[vdW-DF-C09] zinc-blende CdSe (space group F-43m), +3% uniaxial strain along [001], other dimensions held (remark: without LO-TO splitting): highest optical phonon frequency at Γ = 169 cm-1 [measured: unstrained CdSe (zincblende, F-43m): zone-centre TO phonon 169 cm⁻¹ (300 K)]
[r2SCAN meta-GGA] GeSi7 (space group P-4m2), -3% biaxial strain in the (001) plane (remark: without LO-TO splitting): highest optical phonon frequency at Γ = 533 cm-1
[DFT-LDA] ordered Ge0.75Si0.25 (space group #115), +1.5% uniaxial strain along [100] (remark: without LO-TO splitting): highest optical phonon frequency at Γ = 400 cm-1
[DFT (PBE)] ScAlN2 (space group P3m1), at 3 GPa (remark: without LO-TO splitting): highest optical phonon frequency at Γ = 669 cm-1
[RPBE] AlGaCO (space group #160), at 20 GPa (remark: without LO-TO splitting): highest optical phonon frequency at Γ = 757 cm-1
[DFT-LDA] Ga2AlP3 (gallium aluminum phosphide) (space group #156) (remark: without LO-TO splitting): highest optical phonon frequency at Γ = 445 cm-1
[optB88-vdW] ordered Hg0.5Zn0.5S (space group #156) (remark: without LO-TO splitting): highest optical phonon frequency at Γ = 335 cm-1
[MACE-MPA-0 (machine-learned potential)] GaPO4 (space group I-4) (remark: without LO-TO splitting): highest optical phonon frequency at Γ = 1008 cm-1
[r2SCAN meta-GGA] Sn2GeC (space group P-4m2) (remark: without LO-TO splitting): highest optical phonon frequency at Γ = 479 cm-1
[DFT (PBEsol)] WC-type niobium(III) nitride (remark: without LO-TO splitting): highest optical phonon frequency at Γ = 548 cm-1
[PET-OMAD-S+D3(BJ) (machine-learned potential)] 3R-tungsten(IV) sulfide (space group #160), at 1 GPa (remark: without LO-TO splitting): highest optical phonon frequency at Γ = 438 cm-1 [measured: WS2 (P63/mmc): highest zone-centre phonon 438 cm⁻¹ (at 300 K, by infrared reflectance, on a pressed pellet)]
[DFT (PBE)] BC2N (space group #25), -2.25% biaxial strain in the (100) plane (remark: without LO-TO splitting): highest optical phonon frequency at Γ = 1286 cm-1
[MACE-MPA-0 (machine-learned potential)] LaLuAl2O6 (lanthanum lutetium aluminum oxide) (space group #44) (remark: without LO-TO splitting): highest optical phonon frequency at Γ = 730 cm-1
[GFN1-xTB (tight binding)] PbSi7C8 (space group #156), at 5 GPa (remark: without LO-TO splitting): highest optical phonon frequency at Γ = 909 cm-1
[PET-OMat-S (machine-learned potential)] ordered Ge0.5Sn0.5Se0.5Te0.5 (space group #160) (remark: without LO-TO splitting): highest optical phonon frequency at Γ = 162 cm-1
[PET-OMat-S (machine-learned potential)] CsKSnN2 (cesium potassium tin nitride) (space group #115) (remark: without LO-TO splitting): highest optical phonon frequency at Γ = 442 cm-1
[DFT (PBEsol)] ordered Ba0.5Sr0.5TiO3 (space group #107), +1.5% uniaxial strain along [100] (remark: without LO-TO splitting): highest optical phonon frequency at Γ = 782 cm-1
[GFN1-xTB (tight binding)] ordered ZrS1.5Se0.5 (space group #187) (remark: doubtful: it relaxed to a cell whose proportions differ from the given one's by over 8%; without LO-TO splitting): highest optical phonon frequency at Γ = 335 cm-1
[MACE-MPA-0 (machine-learned potential)] intermetallic RuRhAl2 (space group #123), +2% uniaxial strain along [110] (remark: without LO-TO splitting): highest optical phonon frequency at Γ = 353 cm-1
[PET-OMat-S (machine-learned potential)] Mn2Fe3Co7 (space group Fmmm) (remark: without LO-TO splitting): highest optical phonon frequency at Γ = 284 cm-1
[SevenNet-l3i5 (machine-learned potential)] yttrium orthotantalate (space group #125) (remark: without LO-TO splitting): highest optical phonon frequency at Γ = 767 cm-1 [measured: YTaO4 (C2/c): highest zone-centre phonon 825 cm⁻¹ (powder, Raman at room temperature)]
[PW91] ordered K0.5Li0.5Te (space group #194), at 3 GPa (remark: without LO-TO splitting): highest optical phonon frequency at Γ = 205 cm-1
[DFT-LDA] intermetallic LiRh (space group #187) (remark: without LO-TO splitting): highest optical phonon frequency at Γ = 464 cm-1
[PET-OMAD-S+D3(BJ) (machine-learned potential)] SnSiC2 (space group P63mc), -0.8% biaxial strain in the (0001) plane (remark: without LO-TO splitting): highest optical phonon frequency at Γ = 888 cm-1
[PET-MAD-S 1.6 (machine-learned potential)] B3PAsSb (space group P3m1) (remark: without LO-TO splitting): highest optical phonon frequency at Γ = 744 cm-1
[DFT (PBEsol)] chalcopyrite BeSnAs2 (remark: without LO-TO splitting): highest optical phonon frequency at Γ = 532 cm-1
[DFT (PBE)] Sc2CN (space group R-3m) (remark: without LO-TO splitting): highest optical phonon frequency at Γ = 604 cm-1
[MACE-MPA-0 (machine-learned potential)] Na2TaNbO6 (space group R3) (remark: without LO-TO splitting): highest optical phonon frequency at Γ = 906 cm-1
[DFT (PBE)] A-type lanthanum sesquioxide, -2% uniaxial strain along [0001] (remark: without LO-TO splitting): highest optical phonon frequency at Γ = 432 cm-1 [measured: unstrained La2O3 (P-3m1): highest zone-centre phonon 408 cm⁻¹ (single crystal, Raman spectroscopy)]
[MACE-MPA-0+D3(BJ) (machine-learned potential)] GdScO3 (space group P3m1) (remark: without LO-TO splitting): highest optical phonon frequency at Γ = 541 cm-1 [measured: GdScO3 (Pnma): highest zone-centre phonon 669 cm⁻¹ (single crystal, polarized Raman scattering at room temperature)]
[MACE-MPA-0 (machine-learned potential)] ordered MgSn0.5Si0.5O3 (space group #146) (remark: without LO-TO splitting): highest optical phonon frequency at Γ = 679 cm-1
[PET-OMat-S (machine-learned potential)] GePbCSn (space group #156) (remark: without LO-TO splitting): highest optical phonon frequency at Γ = 563 cm-1